Simulation summary

At the LAK level, the (010) surface of orthorhombic CaCl₂ (Pnnm, orthorhombic) (t_film = 19.2 Å) shows a calculated smallest direct gap of 6.006 eV. Experimentally, bulk CaCl2 (Pnnm) has a band gap of 10.5 eV (single crystal, XPS and quantum yield).

According to SevenNet-l3i5 (machine-learned potential), ZrSnHf₄O₁₂ (I222, orthorhombic) has a shear modulus (Hill average) of 11.46 GPa, a Young's modulus (Hill average) of 32.39 GPa, a highest zone-centre vibration of the computed cell of 933.7 cm⁻¹, an energy of mixing from ZrHf2O6 and SnHf2O6 in the C222 structure of -2.115 meV/atom, a Poisson's ratio (Hill average) of 0.413 and a longitudinal speed of sound in a polycrystal of 4.349 km/s.

According to PBE+rVV10L, NaSn₂As₂ (C2/m, monoclinic) (remark: doubtful) has a density of states within about 0.4 eV of the Fermi level of 0.306 states/eV per atom.

According to r²SCAN, the (010) surface of Ge₂BiSbTe₅ (Cm, monoclinic) (t_film = 9.1 Å) has a surface energy of 0.20 J/m2.

According to MACE-MPA-0 (machine-learned potential), Mg₂SnSiO₆ (R3, rhombohedral) has a volume of 10.4 Å³/atom.

According to PBE, an Oᵢ[0] center in monoclinic HfO₂ (24-atom supercell, Hf-rich conditions) has a formation energy of 6.97 eV.

At the PBEsol level, the (100) surface of Ti₅C₂N₃ (C2/m, monoclinic) (t_film = 8.7 Å) (remark: doubtful: it includes the strain energy of another functional's geometry) shows a surface energy of 4.33 J/m2.

At the PBEsol level, the (111) surface of bcc Fe (Im3̄m, cubic) (t_film = 4.8 Å) shows a magnetic moment of 2.59 μB/atom.

At the r²SCAN level, a Si_Al center (next to 8 Al, 2 Ta and 2 Ti) in TiTaAl₆ (P4/mmm, tetragonal) (substitution level 1/24) shows a substitution energy of 0.12 eV.

At the PBE level, the (010) surface of ordered Hf₀.₅Ti₀.₅O₂ (P2₁/m, monoclinic) (t_film = 5.5 Å) shows a mean distance to the nearest neighbour of 1.869 Å, a distance between the film's outermost nuclei of 4.810 Å and a shortest distance between two atoms of 1.791 Å.

At the PBEsol level, Ge substituting for As in CaCo2As2 (I4/mmm) (10% Ge) shows a density of states within about 0.4 eV of the Fermi level of 0.670 states/eV per atom, a net spin moment of the cell of 6.235 μB and a largest spin moment on one atom of 0.644 μB.

According to r²SCAN+D3(BJ), InSbSeTe2 (R3m) has a lattice constant a of 4.208 Å and a lattice constant c of 29.54 Å.

At the PBE level, a neutral Li interstitial in wurtzite GaAs (P63mc) (36-atom cell, Ga-rich) (remark: doubtful: it includes the strain energy of another functional's geometry) shows a formation energy of 0.49 eV.

At the PBE0@PBE level, a nanosheet of 3R-WS₂ (R3m, rhombohedral) (N = 2 layers) shows a calculated band gap of 2.56 eV. Measurements on WS2 (R3m) find an optical gap of 2.12 eV (nanostructure, 1 layer, 12 K, reflection contrast).

According to LDA, a Bi_Ti center in Pb₂NbTiO₆ (P4/mmm, tetragonal) (substitution level 1/4) has a density of states within about 0.4 eV of the Fermi level of 0.224 states/eV per atom.

According to PET-OMat-S (machine-learned potential), the (100) surface of TiWNi₄ (C2/m, monoclinic) (t_film = 15.4 Å) has a surface energy of 2.44 J/m2.